First-principles data

Formula	Symmetry	Case	Theory	Remark	Result	experimental value
Co1 Fe2 Ni1	Pmmm	-	PBEsol	-	density of states within about 0.2 eV of the Fermi level 1.067 states/eV per atom; mean Fermi velocity 2.807 10⁵ m/s; spin polarisation near the Fermi level -42.69 %; largest spin moment on one atom 2.509 μB	-
Hf1 Se2 Te2 V1	-	nanosheet	r2SCAN	-	mean distance to the nearest neighbour 2.641 Å; height between the outermost atoms 3.367 Å; lattice constant a 3.714 Å; lattice constant b 6.431 Å; mean distance from the V site to its 6 nearest neighbours 2.671 Å	-
Mo1 Se4 W1	P-6m2	-	PET-MAD-S 1.6+D3(BJ) (machine-learned potential)	-	volume 21 Å³ per atom	-
Cd1 S1	P6_3mc	-	LDA	-	mean electron effective mass 0.12 electron masses	Cd1 S1 (phase not stated): electron mass 0.2 m_e (isotropic)
Ba2 Bi1 Nb1 O6	P4/mmm	-	MACE-MPA-0 (machine-learned potential)	-	volume 16 Å³ per atom	-
Hg1 Mn1	P4/mmm	with the lattice vectors of PdHg	PBEsol+SOC	-	density of states within about 0.2 eV of the Fermi level 0.937 states/eV per atom; mean Fermi velocity 3.726 10⁵ m/s; largest spin moment on one atom 3.626 μB	unstrained Hg1 Mn1 (Pm-3m): ordered moment 3.9 μB (for Mn, neutron diffraction)
Co1 Cu1 Ni1 Pt1	Pmmm	(100) biaxial strain, ε_∥ = +1.5%, ε_⊥ = 0	PBE	-	calculated band gap 0.0 eV	-
Al1 Ga1 Mg2 O8 Sc2	Pm	-	revPBE	doubtful	hole mass (harmonic mean over directions) 2.250 m_e	-
La1 Rb1 S6 Zr2	P4/mmm	-	PBE	-	formation energy -1.6 eV per atom	-
Al2 Ge3 Li2 O12 Si1	P1	uniaxial strain ε = +1.6% along [100]	rSCAN	-	mean electron effective mass 0.45 electron masses	-
Co1 Cu3	Cmmm	-	MEAM (force field)	-	shear modulus (Hill average) 59.66 GPa; Young's modulus (Hill average) 159.8 GPa; Poisson's ratio (Hill average) 0.340; longitudinal speed of sound in a polycrystal 5.279 km/s; transverse speed of sound in a polycrystal 2.602 km/s; elastic Debye temperature 382.5 K	-
α-PbO2-type SnO2	Pbcn	+1% biaxial strain in the (010) plane	HSE06@PBE	-	calculated smallest direct gap 2.843 eV	SnO2 (Pbcn): band gap 3.74 eV (film, optical transmission)
Au1 Cr1 O2	C2/m	-	PBEsol	-	volume 12 Å³ per atom	-
6H-SiC	P63mc	-1.5% uniaxial strain along [0001]	PBEsol	-	volume 10 Å³ per atom	unstrained SiC (6-layer polytype, P63mc): volume 10.36 Å³/atom (diffraction)
As1 Ga2 P1	Cm	-	PBE	-	density 4.583 g/cm³; mean distance to the nearest neighbour 2.411 Å; lattice constant a 13.18 Å; lattice constant b 3.977 Å; lattice constant c 6.888 Å; β of the conventional cell 100.0 °	-
O9 Pb3 Sn1 Ti2	Pm	-	r2SCAN	doubtful: it includes the strain energy of another functional's geometry	formation energy -2.3 eV per atom	-